Simulation summary

Calculations on monoclinic MnSbSe2I (C2/m) (under biaxial strain of +3% in the (001) plane) with PBE yield a longest distance from Se to its first shell of neighbours of 2.889 Å and a strain normal to the (001) plane of -2.088 %.
With MACE-MPA-0 (machine-learned potential), we obtain for HfZrNbN3 (I4mm) (remark: without LO-TO splitting) a top optical phonon of 494 cm-1.
Calculations on tetragonal HfSiO4 (P-4m2) with PBE (remark: doubtful) yield a mean distance to the nearest neighbour of 1.893 Å, a lattice constant c of 5.590 Å and a mean distance from the Si site to its 4 nearest neighbours of 1.829 Å.
Calculations on rhombohedral AuInSeTe (R3m) with PBEsol yield an energy of formation of -0.17 eV/atom.
Calculations on tetragonal PbCaZr2O6 (P4/mmm) with r2SCAN (remark: doubtful) yield a hole mass (harmonic mean over directions) of 1.802 m_e.
With GFN1-xTB (tight binding), we obtain for rhombohedral ordered Ge0.125Si0.875 (R3m) ((0001) in-plane biaxial strain of +1.6%, no out-of-plane cell relaxation) a hole mass (harmonic mean over directions) of 0.308 m_e.
Calculations on wurtzite InN (P63mc) with PBEsol (remark: without LO-TO splitting) yield a top optical phonon of 560 cm-1. In experiments on InN (F-43m), the highest zone-centre phonon is 457 cm⁻¹ (film, Raman scattering).
With PET-MAD-S 1.6 (machine-learned potential), we obtain for V6GaSi (Pm-3) (-1.5% biaxial strain in the (001) plane) an energy relative to the unstrained cell of 3.835 meV/atom and a mean in-plane stress, positive in tension of -3.300 GPa.
Calculations on trigonal In5GaP6 (P3m1) with PBEsol yield an energy of formation of -0.22 eV/atom.
With MACE-MPA-0 (machine-learned potential), we obtain for cubic BaTaO3 (Pm-3m) (under biaxial strain of -1% in the (111) plane) a volume of 14.0 Å³/atom.
With PBE+D3(BJ), we obtain for zinc-blende GaP (F-43m) a Poisson's ratio (Hill average) of 0.255, a Vickers hardness (empirical estimate) of 7.592 GPa, a longitudinal speed of sound in a polycrystal of 6.150 km/s, a transverse speed of sound in a polycrystal of 3.525 km/s and an elastic Debye temperature of 424.9 K. Experiment gives GaP (F-43m) a Poisson's ratio of 0.31 (single crystal), a Knoop hardness of 945 kgf/mm² (sphalerite, 25 g load), a longitudinal speed of sound of 6.32 km/s (298 K), a transverse speed of sound of 3.75 km/s and a Debye temperature of 446 K (sphalerite).
With PBEsol, we obtain for TaNbC (P3m1) (P3m1 order with 10% unlike pairs) (remark: doubtful: it includes the strain energy of another functional's geometry) an energy of formation of -0.61 eV/atom.